Calculated properties

Measurements on unstrained WSe2 (P63/mmc) find a smallest direct gap of 1.62 eV (300 K, piezoreflectance). PBE gives 2H-WSe2 (space group P63/mmc) (+1.5% biaxial strain in the (0001) plane) a calculated direct gap Eg,dir of 1.349 eV.
HSE06@PBE gives thortveitite-type Cd2As2O7 (uniaxial strain ε = -3.6% along [001]) a calculated direct gap Eg,dir of 3.892 eV.